We ran HSE06 hybrid DFT on Nb2 O10 Ta1 V1 (Amm2, no. 38) and found that its calculated Eg (direct) is 3.338 eV.

We ran HSE06 hybrid DFT on Pb4Te3Se (R3m) and found that its calculated Eg (direct) is 0.623 eV.

When InGaAlP3 (Imm2) (+2% biaxial strain in the (001) plane) is calculated with DFT (PBEsol), the calculated Eg (direct) is 1.175 eV.

When rocksalt MgS (uniaxial ε_[001] = -1.5%, ε⊥ = 0) is calculated with WC, the calculated Eg (direct) is 3.720 eV.

When S1 Se1 Sn1 (Imma, no. 74) is calculated with r2SCAN+rVV10, the calculated Eg (direct) is 0.641 eV.

When rutile GeO2 (P42/mnm) is calculated with r2SCANh, the calculated Eg (direct) is 3.288 eV. Experimentally, GeO2 (P42/mnm) has a band gap of 4.68 eV (rutile, 10 K, optical absorption).

When GaIn2N3 (Cmcm) is calculated with HSE06 hybrid DFT, the calculated Eg (direct) is 1.225 eV.

When N1 O2 Sr1 Ta1 (Pmc2_1, no. 26) is calculated with HSE06@PBE, the calculated Eg (direct) is 2.434 eV. Experimentally, N1 O2 Sr1 Ta1 (perovskite, I4/mcm) has an optical gap of 2.2 eV (diffuse reflectance).

When Pb1 S1 Se1 Zn1 (P3m1, no. 156) (uniaxial [0001] strain of +3%) is calculated with rev-vdW-DF2, the calculated Eg (direct) is 0.578 eV.

We ran GW (G₀W₀@PBE) on delafossite AgAlO2 (R-3m, no. 166) and found that its calculated Eg (direct) is 4.113 eV.

When In2GaAlO6 (P-6m2) (+1% uniaxial strain along [0001]) is calculated with HSE06@PBE, the calculated Eg (direct) is 3.454 eV.

When HfTiSi2O8 (I-4m2) is calculated with HSE06 hybrid DFT, the calculated Eg (direct) is 4.273 eV.